DFT-HSE06 run on KScIn2Cl6 (potassium scandium indium chloride) (R-3, rhombohedral) finished: calculated VBM–CBM gap = 4.08 eV
DFT-HSE06 run on Na2Li3FeO4 (sodium lithium iron oxide) (Pnnm, orthorhombic) finished: calculated VBM–CBM gap = 4.32 eV
GW (G0W0@r2SCAN) run on Sr3In2O6 (strontium indium oxide) (I4/mmm, tetragonal) finished: calculated VBM–CBM gap = 2.82 eV
DFT-HSE06 run on K2YF6 (potassium yttrium fluoride) (P-62m, hexagonal) finished: calculated VBM–CBM gap = 0.00 eV
r2SCAN+rVV10 run on C8H4CaO4 (P21/c) finished: calculated VBM–CBM gap = 4.21 eV
DFT-HSE06 run on Ca3V2O7 (calcium vanadium oxide) (Cm, monoclinic) finished: calculated VBM–CBM gap = 2.07 eV
DFT-HSE06 run on HP-KB3O5 finished: calculated VBM–CBM gap = 7.66 eV
DFT-HSE06 run on IrTe2 (Pa-3) finished: calculated VBM–CBM gap = 0.00 eV [measured: IrTe2 (C2/m): band gap = 0 eV (a metal, no gap)]
DFT-HSE06 run on KAg3F4 (potassium silver fluoride) (Pm-3n, cubic) finished: calculated VBM–CBM gap = 1.94 eV
DFT-r2SCAN run on Cs2Pu3O14Te2 (P-1, triclinic) finished: calculated VBM–CBM gap = 1.05 eV
DFT-HSE06 run on RbCd4As3 (rubidium cadmium arsenide) (R-3m, rhombohedral) finished: calculated VBM–CBM gap = 0.06 eV
DFT-HSE06 run on RbCOF3 (P21/c) finished: calculated VBM–CBM gap = 8.31 eV